Computed values

According to r2SCAN, Sc4Co3Ru in P4/mmm has a max. atomic moment of 1.25 μ_B, a saturation magnetization of 0.00 T and a magnitude of the spin polarisation of the Fermi-level density of states of 0.00 %.

At the r²SCAN+rVV10 level, Eu<sub>2</sub>Te<sub>5</sub> in Cmcm, No. 63 (remark: the magnetic order is undecided) shows a max. atomic moment of 6.67 μ_B, a saturation magnetization of 0.34 T, a magnitude of the spin polarisation of the Fermi-level density of states of 33 % and an energy of the lowest non-ferromagnetic order relative to the ferromagnetic state of 0.0 meV per magnetic atom.

At the r2SCAN level, Fe<sub>2</sub>Co<sub>3</sub>Ge in P-3m1, No. 164 shows a max. atomic moment of 3.14 μ_B, a saturation magnetization of 1.84 T, a magnitude of the spin polarisation of the Fermi-level density of states of 73 % and an energy of the lowest non-ferromagnetic order relative to the ferromagnetic state of 99 meV per magnetic atom.

According to PBEsol, Ca<sub>3</sub>NiTi<sub>8</sub>F<sub>40</sub> in P1, No. 1 (remark: the magnetic order is undecided) has a max. atomic moment of 1.66 μ_B, a saturation magnetization of 0.03 T and an energy of the lowest non-ferromagnetic order relative to the ferromagnetic state of 0.0 meV per magnetic atom.

According to r2SCAN, Pr<sub>24</sub>Mg<sub>7</sub>Nb in P4/mmm, No. 123 (remark: 4f moments left out; the magnetic order is undecided) has a max. atomic moment of 0.30 μ_B, a saturation magnetization of 0.00 T, a magnitude of the spin polarisation of the Fermi-level density of states of 0.00 % and an energy of the lowest non-ferromagnetic order relative to the ferromagnetic state of -15 meV per magnetic atom.

According to r²SCAN+U, Pr<sub>2</sub>NiO<sub>4</sub> in I4/mmm, No. 139 (remark: 4f moments left out) has a max. atomic moment of 1.59 μ_B, a saturation magnetization of 0.00 T and an energy of the lowest non-ferromagnetic order relative to the ferromagnetic state of -147 meV per magnetic atom.

At the r²SCAN+U level, GdCuO<sub>2</sub> in R-3m, No. 166 shows a max. atomic moment of 6.86 μ_B, a saturation magnetization of 0.00 T and an energy of the lowest non-ferromagnetic order relative to the ferromagnetic state of -4 meV per magnetic atom.

According to HSE06+D3, TaMo7F48 in Immm (remark: the magnetic order is undecided) has a max. atomic moment of 0.26 μ_B and a saturation magnetization of 0.01 T.

At the r²SCAN+rVV10 level, Cu<sub>8</sub>Mg<sub>16</sub>In<sub>7</sub>MoSe<sub>32</sub> in P1, No. 1 shows a max. atomic moment of 1.93 μ_B, a saturation magnetization of 0.00 T and an energy of the lowest non-ferromagnetic order relative to the ferromagnetic state of -1 meV per magnetic atom.

According to r2SCAN, Gd<sub>3</sub>Y<sub>5</sub>O<sub>12</sub> in P1, No. 1 (remark: the magnetic order is undecided) has a max. atomic moment of 6.85 μ_B, a saturation magnetization of 0.27 T and an energy of the lowest non-ferromagnetic order relative to the ferromagnetic state of -2 meV per magnetic atom.

At the r2SCAN level, orthorhombic MnP in Pnma shows a max. atomic moment of 2.25 μ_B, a saturation magnetization of 0.00 T, a magnitude of the spin polarisation of the Fermi-level density of states of 0.00 % and an energy of the lowest non-ferromagnetic order relative to the ferromagnetic state of -26.2 meV per magnetic atom. In experiments on it, the ordered moment is 1.3 μB (for Mn) and the saturation moment per atom is 0.65 μB (saturation moment per Mn atom).

At the r2SCAN level, MnSi<sub>15</sub>N<sub>32</sub> in R-3, No. 148 (remark: the magnetic order is undecided) shows a max. atomic moment of 2.59 μ_B, a saturation magnetization of 0.10 T and an energy of the lowest non-ferromagnetic order relative to the ferromagnetic state of 0.0 meV per magnetic atom.

At the r2SCAN level, CsLaMnSe<sub>3</sub> in Cmcm, No. 63 shows a max. atomic moment of 4.19 μ_B, a saturation magnetization of 0.00 T and an energy of the lowest non-ferromagnetic order relative to the ferromagnetic state of -39 meV per magnetic atom.

According to rev-vdW-DF2, PdGa<sub>8</sub>Ge<sub>3</sub>Br<sub>32</sub> in C2/m, No. 12 has a max. atomic moment of 1.03 μ_B and a saturation magnetization of 0.02 T.

According to r²SCAN+U, BaFeF<sub>4</sub> in Cmc2<sub>1</sub>, No. 36 has a max. atomic moment of 3.42 μ_B, a saturation magnetization of 0.00 T and an energy of the lowest non-ferromagnetic order relative to the ferromagnetic state of -19 meV per magnetic atom. Experiment gives it an ordered moment of 4.1 μB (for Fe, 4.2 K).

According to OFR2, Fe<sub>2</sub>Al<sub>3</sub> in I4/mmm, No. 139 (remark: the magnetic order is undecided) has a max. atomic moment of 0.09 μ_B, a saturation magnetization of 0.03 T, a magnitude of the spin polarisation of the Fermi-level density of states of 37 % and an energy of the lowest non-ferromagnetic order relative to the ferromagnetic state of 0.0 meV per magnetic atom.